Computed values

[r2SCAN+rVV10] Tl2PdAs4Se6S2 in P-1: r2SCAN-BTE κl ∥ a at room temperature = 0.67 W m-1 K-1, b-axis lattice thermal conductivity at room temperature from the Boltzmann transport equation with r2SCAN = 0.35 W m-1 K-1, phonon thermal conductivity along the c axis at room temperature from r2SCAN Boltzmann transport calculations = 0.26 W m-1 K-1, thermal-conductivity-weighted median phonon mean free path at room temperature from r2SCAN BTE calculations = 10.2 nm, κL (avg., isotopically pure, 300 K, r2SCAN-BTE) = 0.45 W m-1 K-1, r2SCAN BTE 4ph share of heat-carrying phonon scattering at room temperature = 16.2 %
[r²SCAN] AgZn2AlO4 in I-42m: r2SCAN-BTE κl ∥ a at room temperature = 4.56 W m-1 K-1, b-axis lattice thermal conductivity at room temperature from the Boltzmann transport equation with r2SCAN = 4.56 W m-1 K-1, phonon thermal conductivity along the c axis at room temperature from r2SCAN Boltzmann transport calculations = 3.66 W m-1 K-1, thermal-conductivity-weighted median phonon mean free path at room temperature from r2SCAN BTE calculations = 12.6 nm, κL (avg., isotopically pure, 300 K, r2SCAN-BTE) = 4.35 W m-1 K-1, r2SCAN BTE 4ph share of heat-carrying phonon scattering at room temperature = 22.2 %
[r²SCAN] La₂IrO₆ in #14 (remark: without scattering by spins): r2SCAN-BTE κl ∥ a at room temperature = 2.79 W m-1 K-1, b-axis lattice thermal conductivity at room temperature from the Boltzmann transport equation with r2SCAN = 3.59 W m-1 K-1, phonon thermal conductivity along the c axis at room temperature from r2SCAN Boltzmann transport calculations = 2.86 W m-1 K-1, κL (avg., isotopically pure, 300 K, r2SCAN-BTE) = 3.08 W m-1 K-1, r2SCAN Boltzmann-transport lattice thermal conductivity κl along the best-conducting direction at room temperature = 3.59 W m-1 K-1
[r2SCAN+rVV10] In₂GaAlSiTe₄ in #164: r2SCAN-BTE κl ∥ a at room temperature = 10.02 W m-1 K-1, b-axis lattice thermal conductivity at room temperature from the Boltzmann transport equation with r2SCAN = 10.02 W m-1 K-1, phonon thermal conductivity along the c axis at room temperature from r2SCAN Boltzmann transport calculations = 0.39 W m-1 K-1, thermal-conductivity-weighted median phonon mean free path at room temperature from r2SCAN BTE calculations = 53.8 nm, κL (avg., isotopically pure, 300 K, r2SCAN-BTE) = 7.22 W m-1 K-1, r2SCAN BTE 4ph share of heat-carrying phonon scattering at room temperature = 12.0 %
[r²SCAN] WO₃ in #57: r2SCAN-BTE κl ∥ a at room temperature = 9.01 W m-1 K-1, b-axis lattice thermal conductivity at room temperature from the Boltzmann transport equation with r2SCAN = 6.54 W m-1 K-1, phonon thermal conductivity along the c axis at room temperature from r2SCAN Boltzmann transport calculations = 5.42 W m-1 K-1, thermal-conductivity-weighted median phonon mean free path at room temperature from r2SCAN BTE calculations = 14.7 nm, κL (avg., isotopically pure, 300 K, r2SCAN-BTE) = 7.00 W m-1 K-1, r2SCAN BTE 4ph share of heat-carrying phonon scattering at room temperature = 7.0 %
[r²SCAN] Cu₂MgCr₄S₈ in #166 (remark: without scattering by spins): r2SCAN-BTE κl ∥ a at room temperature = 2.64 W m-1 K-1, b-axis lattice thermal conductivity at room temperature from the Boltzmann transport equation with r2SCAN = 2.64 W m-1 K-1, phonon thermal conductivity along the c axis at room temperature from r2SCAN Boltzmann transport calculations = 2.82 W m-1 K-1, κL (avg., isotopically pure, 300 K, r2SCAN-BTE) = 2.72 W m-1 K-1, r2SCAN Boltzmann-transport lattice thermal conductivity κl along the best-conducting direction at room temperature = 2.82 W m-1 K-1
[r²SCAN] Ba₂SrO₃ in #71: r2SCAN-BTE κl ∥ a at room temperature = 2.97 W m-1 K-1, b-axis lattice thermal conductivity at room temperature from the Boltzmann transport equation with r2SCAN = 2.69 W m-1 K-1, phonon thermal conductivity along the c axis at room temperature from r2SCAN Boltzmann transport calculations = 2.45 W m-1 K-1, thermal-conductivity-weighted median phonon mean free path at room temperature from r2SCAN BTE calculations = 17.0 nm, κL (avg., isotopically pure, 300 K, r2SCAN-BTE) = 2.71 W m-1 K-1, r2SCAN BTE 4ph share of heat-carrying phonon scattering at room temperature = 15.7 %
[r2SCAN+rVV10] Al2Si4O10(O2) in P-1: r2SCAN-BTE κl ∥ a at room temperature = 26.86 W m-1 K-1, b-axis lattice thermal conductivity at room temperature from the Boltzmann transport equation with r2SCAN = 27.53 W m-1 K-1, phonon thermal conductivity along the c axis at room temperature from r2SCAN Boltzmann transport calculations = 3.12 W m-1 K-1, thermal-conductivity-weighted median phonon mean free path at room temperature from r2SCAN BTE calculations = 38.6 nm, κL (avg., isotopically pure, 300 K, r2SCAN-BTE) = 19.81 W m-1 K-1, r2SCAN BTE 4ph share of heat-carrying phonon scattering at room temperature = 8.0 %
[r2SCAN+rVV10] CaPb₄Se₅ in #129: r2SCAN-BTE κl ∥ a at room temperature = 1.71 W m-1 K-1, b-axis lattice thermal conductivity at room temperature from the Boltzmann transport equation with r2SCAN = 1.71 W m-1 K-1, phonon thermal conductivity along the c axis at room temperature from r2SCAN Boltzmann transport calculations = 0.95 W m-1 K-1, thermal-conductivity-weighted median phonon mean free path at room temperature from r2SCAN BTE calculations = 5.0 nm, κL (avg., isotopically pure, 300 K, r2SCAN-BTE) = 1.46 W m-1 K-1, r2SCAN BTE 4ph share of heat-carrying phonon scattering at room temperature = 11.9 %
[r²SCAN] ThRu₄As₁₀P₂ in #44: r2SCAN-BTE κl ∥ a at room temperature = 4.72 W m-1 K-1, b-axis lattice thermal conductivity at room temperature from the Boltzmann transport equation with r2SCAN = 4.40 W m-1 K-1, phonon thermal conductivity along the c axis at room temperature from r2SCAN Boltzmann transport calculations = 5.30 W m-1 K-1, thermal-conductivity-weighted median phonon mean free path at room temperature from r2SCAN BTE calculations = 24.5 nm, κL (avg., isotopically pure, 300 K, r2SCAN-BTE) = 4.85 W m-1 K-1, r2SCAN BTE 4ph share of heat-carrying phonon scattering at room temperature = 8.3 %
[r2SCAN+D4] SiS in #36: r2SCAN-BTE κl ∥ a at room temperature = 16.34 W m-1 K-1, b-axis lattice thermal conductivity at room temperature from the Boltzmann transport equation with r2SCAN = 0.98 W m-1 K-1, phonon thermal conductivity along the c axis at room temperature from r2SCAN Boltzmann transport calculations = 13.98 W m-1 K-1, r2SCAN BTE 4ph share of heat-carrying phonon scattering at room temperature = 23.0 %, thermal-conductivity-weighted median phonon mean free path at room temperature from r2SCAN BTE calculations = 18.2 nm, κL (avg., isotopically pure, 300 K, r2SCAN-BTE) = 10.56 W m-1 K-1
[r2SCAN+rVV10] K₃V₅O₁₄ in #157: r2SCAN-BTE κl ∥ a at room temperature = 1.46 W m-1 K-1, b-axis lattice thermal conductivity at room temperature from the Boltzmann transport equation with r2SCAN = 1.46 W m-1 K-1, phonon thermal conductivity along the c axis at room temperature from r2SCAN Boltzmann transport calculations = 0.62 W m-1 K-1, thermal-conductivity-weighted median phonon mean free path at room temperature from r2SCAN BTE calculations = 1.8 nm, κL (avg., isotopically pure, 300 K, r2SCAN-BTE) = 1.18 W m-1 K-1, r2SCAN BTE 4ph share of heat-carrying phonon scattering at room temperature = 27.2 %
[r2SCAN+rVV10] AgIn₂SbTe₂ in #119: r2SCAN-BTE κl ∥ a at room temperature = 2.50 W m-1 K-1, b-axis lattice thermal conductivity at room temperature from the Boltzmann transport equation with r2SCAN = 2.50 W m-1 K-1, phonon thermal conductivity along the c axis at room temperature from r2SCAN Boltzmann transport calculations = 1.55 W m-1 K-1, thermal-conductivity-weighted median phonon mean free path at room temperature from r2SCAN BTE calculations = 33.1 nm, κL (avg., isotopically pure, 300 K, r2SCAN-BTE) = 2.19 W m-1 K-1, r2SCAN BTE 4ph share of heat-carrying phonon scattering at room temperature = 31.5 %
[r2SCAN+rVV10] defect chalcopyrite CdGa₂Te₄: r2SCAN-BTE κl ∥ a at room temperature = 3.32 W m-1 K-1, b-axis lattice thermal conductivity at room temperature from the Boltzmann transport equation with r2SCAN = 3.32 W m-1 K-1, phonon thermal conductivity along the c axis at room temperature from r2SCAN Boltzmann transport calculations = 3.84 W m-1 K-1, thermal-conductivity-weighted median phonon mean free path at room temperature from r2SCAN BTE calculations = 76.8 nm, κL (avg., isotopically pure, 300 K, r2SCAN-BTE) = 3.55 W m-1 K-1, r2SCAN BTE 4ph share of heat-carrying phonon scattering at room temperature = 10.0 %
[r2SCAN+rVV10] ordered In₀.₈₇₅Al₀.₁₂₅P in #216: r2SCAN-BTE κl ∥ a at room temperature = 35.41 W m-1 K-1, b-axis lattice thermal conductivity at room temperature from the Boltzmann transport equation with r2SCAN = 35.41 W m-1 K-1, phonon thermal conductivity along the c axis at room temperature from r2SCAN Boltzmann transport calculations = 35.41 W m-1 K-1, thermal-conductivity-weighted median phonon mean free path at room temperature from r2SCAN BTE calculations = 491.4 nm, κL (avg., isotopically pure, 300 K, r2SCAN-BTE) = 35.79 W m-1 K-1, r2SCAN BTE 4ph share of heat-carrying phonon scattering at room temperature = 18.0 %
[r²SCAN] Eu₂FeH₆ in #225 (remark: without scattering by spins): r2SCAN-BTE κl ∥ a at room temperature = 12.74 W m-1 K-1, b-axis lattice thermal conductivity at room temperature from the Boltzmann transport equation with r2SCAN = 12.74 W m-1 K-1, phonon thermal conductivity along the c axis at room temperature from r2SCAN Boltzmann transport calculations = 12.74 W m-1 K-1, κL (avg., isotopically pure, 300 K, r2SCAN-BTE) = 12.88 W m-1 K-1, r2SCAN Boltzmann-transport lattice thermal conductivity κl along the best-conducting direction at room temperature = 12.74 W m-1 K-1
[r²SCAN] ScAl(BO₃)₂ in #148: r2SCAN-BTE κl ∥ a at room temperature = 22.80 W m-1 K-1, b-axis lattice thermal conductivity at room temperature from the Boltzmann transport equation with r2SCAN = 22.80 W m-1 K-1, phonon thermal conductivity along the c axis at room temperature from r2SCAN Boltzmann transport calculations = 19.77 W m-1 K-1, thermal-conductivity-weighted median phonon mean free path at room temperature from r2SCAN BTE calculations = 44.8 nm, κL (avg., isotopically pure, 300 K, r2SCAN-BTE) = 21.98 W m-1 K-1, r2SCAN BTE 4ph share of heat-carrying phonon scattering at room temperature = 3.1 %
[r²SCAN] RbAuAl2Te4 in P1: r2SCAN-BTE κl ∥ a at room temperature = 0.25 W m-1 K-1, b-axis lattice thermal conductivity at room temperature from the Boltzmann transport equation with r2SCAN = 0.18 W m-1 K-1, phonon thermal conductivity along the c axis at room temperature from r2SCAN Boltzmann transport calculations = 0.32 W m-1 K-1, thermal-conductivity-weighted median phonon mean free path at room temperature from r2SCAN BTE calculations = 11.4 nm, κL (avg., isotopically pure, 300 K, r2SCAN-BTE) = 0.24 W m-1 K-1, r2SCAN BTE 4ph share of heat-carrying phonon scattering at room temperature = 17.5 %
[r²SCAN] Li₃Be₃As₂P in #63: r2SCAN-BTE κl ∥ a at room temperature = 3.65 W m-1 K-1, b-axis lattice thermal conductivity at room temperature from the Boltzmann transport equation with r2SCAN = 3.79 W m-1 K-1, phonon thermal conductivity along the c axis at room temperature from r2SCAN Boltzmann transport calculations = 1.19 W m-1 K-1, thermal-conductivity-weighted median phonon mean free path at room temperature from r2SCAN BTE calculations = 10.5 nm, κL (avg., isotopically pure, 300 K, r2SCAN-BTE) = 2.89 W m-1 K-1, r2SCAN BTE 4ph share of heat-carrying phonon scattering at room temperature = 20.5 %
[r2SCAN+rVV10] orthorhombic MgSiN₂ in #33: r2SCAN-BTE κl ∥ a at room temperature = 54.49 W m-1 K-1, b-axis lattice thermal conductivity at room temperature from the Boltzmann transport equation with r2SCAN = 62.59 W m-1 K-1, phonon thermal conductivity along the c axis at room temperature from r2SCAN Boltzmann transport calculations = 61.83 W m-1 K-1, thermal-conductivity-weighted median phonon mean free path at room temperature from r2SCAN BTE calculations = 221.0 nm, κL (avg., isotopically pure, 300 K, r2SCAN-BTE) = 62.49 W m-1 K-1, r2SCAN BTE 4ph share of heat-carrying phonon scattering at room temperature = 2.0 %; vs lab value: thermal conductivity = 23 W/(m K) (ceramic, 300 K), thermal conductivity = 23 W/(m K) (polycrystal, 300 K)
[r2SCAN+rVV10] hexagonal MoTe₂: r2SCAN-BTE κl ∥ a at room temperature = 26.13 W m-1 K-1, b-axis lattice thermal conductivity at room temperature from the Boltzmann transport equation with r2SCAN = 26.13 W m-1 K-1, phonon thermal conductivity along the c axis at room temperature from r2SCAN Boltzmann transport calculations = 2.41 W m-1 K-1, thermal-conductivity-weighted median phonon mean free path at room temperature from r2SCAN BTE calculations = 100.3 nm, κL (avg., isotopically pure, 300 K, r2SCAN-BTE) = 19.49 W m-1 K-1, r2SCAN BTE 4ph share of heat-carrying phonon scattering at room temperature = 3.1 %; vs lab value: thermal conductivity = 19 W/(m K) (single crystal, in the basal plane, 300 K, beam-offset TDTR), thermal conductivity = 2.5 W/(m K) (single crystal, along c, 300 K, TDTR)
[r2SCAN+rVV10] AgAuSiSe₃ in #9: r2SCAN-BTE κl ∥ a at room temperature = 0.49 W m-1 K-1, b-axis lattice thermal conductivity at room temperature from the Boltzmann transport equation with r2SCAN = 0.41 W m-1 K-1, phonon thermal conductivity along the c axis at room temperature from r2SCAN Boltzmann transport calculations = 0.58 W m-1 K-1, thermal-conductivity-weighted median phonon mean free path at room temperature from r2SCAN BTE calculations = 20.8 nm, κL (avg., isotopically pure, 300 K, r2SCAN-BTE) = 0.50 W m-1 K-1, r2SCAN BTE 4ph share of heat-carrying phonon scattering at room temperature = 22.6 %
[r²SCAN] ZrTiRu2Rh2Al2 in P4mm (remark: without scattering by electrons; metallic, and in good metals electrons carry most of the heat; the lattice part leaves out scattering by electrons, so may be too high): r2SCAN-BTE κl ∥ a at room temperature = 17.22 W m-1 K-1, b-axis lattice thermal conductivity at room temperature from the Boltzmann transport equation with r2SCAN = 17.22 W m-1 K-1, phonon thermal conductivity along the c axis at room temperature from r2SCAN Boltzmann transport calculations = 16.48 W m-1 K-1, κL (avg., isotopically pure, 300 K, r2SCAN-BTE) = 17.96 W m-1 K-1, r2SCAN Boltzmann-transport lattice thermal conductivity κl along the best-conducting direction at room temperature = 17.22 W m-1 K-1
[r2SCAN+rVV10] wurtzite MgTe in P63mc: r2SCAN-BTE κl ∥ a at room temperature = 12.61 W m-1 K-1, b-axis lattice thermal conductivity at room temperature from the Boltzmann transport equation with r2SCAN = 12.61 W m-1 K-1, phonon thermal conductivity along the c axis at room temperature from r2SCAN Boltzmann transport calculations = 15.24 W m-1 K-1, thermal-conductivity-weighted median phonon mean free path at room temperature from r2SCAN BTE calculations = 107.3 nm, κL (avg., isotopically pure, 300 K, r2SCAN-BTE) = 14.07 W m-1 K-1, r2SCAN BTE 4ph share of heat-carrying phonon scattering at room temperature = 21.0 %